A cadmium substitutional on indium (site 3 of 5) in In5Al2P7 [P1, no. 1] (site fraction 1/10) was studied in DFT (PBEsol), where its substitution energy equals 0.99 eV.

Neutral carbon on the nitrogen site (site 1 of 5) in Ti5NbCN5 [P3m1, no. 156] (48-site supercell, all Δμ = 0 relative to the elemental phases) was studied in DFT (PBEsol), where its formation energy equals 1.90 eV.

The (11-20) face of FePtPdNi [R3m, no. 160] (8.0 Å thick film) was studied in DFT (PBEsol), where its magnetic moment equals 1.10 μB/atom.

TiNb2SiGe5 [C2, no. 5] was studied in PET-OMat-S (machine-learned potential), where its volume equals 16.1 Å³/atom.

Within optPBE-vdW, ordered Re3Fe3Al1.5Ga0.5 [Fmm2, no. 42] is found to have a magnetic moment of 0.67 μB/atom.

Within OFR2, the (110) face of titanium dioxide-II [Pbcn, no. 60] (7.0 Å thick film) is found to have an ionization potential of 7.33 eV. Experiment gives TiO2 (P42/mnm) an ionisation energy of 8.2 eV ((110) face).

Within DFT (r2SCAN), the (10-10) face of TaRuCo [P63/mmc, no. 194] (3.6 Å thick film) is found to have a density of states within about 0.2 eV of the Fermi level of 1.152 states/eV per atom.

An oxygen substitutional on nitrogen (site 2 of 4) in ZrTi2N3 [P-3m1, no. 164] (site fraction 1/24) was studied in r²SCAN+D3(BJ)-ATM (remark: doubtful: it includes the strain energy of another functional's geometry), where its substitution energy equals -1.71 eV.

ZnAl6SnN8 [P-42m, no. 111] was studied in evGW0@r²SCAN, where its computed widest gap near the Fermi level equals 3.801 eV and its computed gap between filled and empty levels equals 3.801 eV.

ordered Sn0.5Ge0.5Se0.125S0.125Te0.75 [P-1, no. 2] was studied in N12 (remark: doubtful: the cell and its end members may not have kept one structure), where its energy of mixing from Sn2Ge2SeTe3 and Sn2Ge2STe3 in the C2/m structure equals 0.205 meV/atom.

Within DFT (PBEsol), Cu5Al4 [I4/mmm] is found to have a density of states within about 0.4 eV of the Fermi level of 0.315 states/eV per atom.

A gold substitutional on copper (next to 5 In and 9 Ni) in Ni5Cu3In4 [P3m1, no. 156] (site fraction 1/9) was studied in GAM, where its density of states within about 0.4 eV of the Fermi level equals 0.571 states/eV per atom.

CuGe2As3 [Imm2, no. 44] was studied in r²SCAN+SOC, where its density of states within about 0.2 eV of the Fermi level equals 0.090 states/eV per atom.

Within HISS, ordered Ta0.5Nb1.5O5 [P1, no. 1] is found to have a computed widest gap near the Fermi level of 4.556 eV and a computed gap between filled and empty levels of 4.556 eV.

Within hybrid DFT (HSE06), Sc5GeS5 [C2/m, no. 12] (remark: doubtful: it includes the strain energy of another functional's geometry) is found to have a formation energy of -1.94 eV/atom.

Cr23C6 [Fm-3m, no. 225] was studied in v2-sregTM, where its density of states within about 0.4 eV of the Fermi level equals 0.833 states/eV per atom.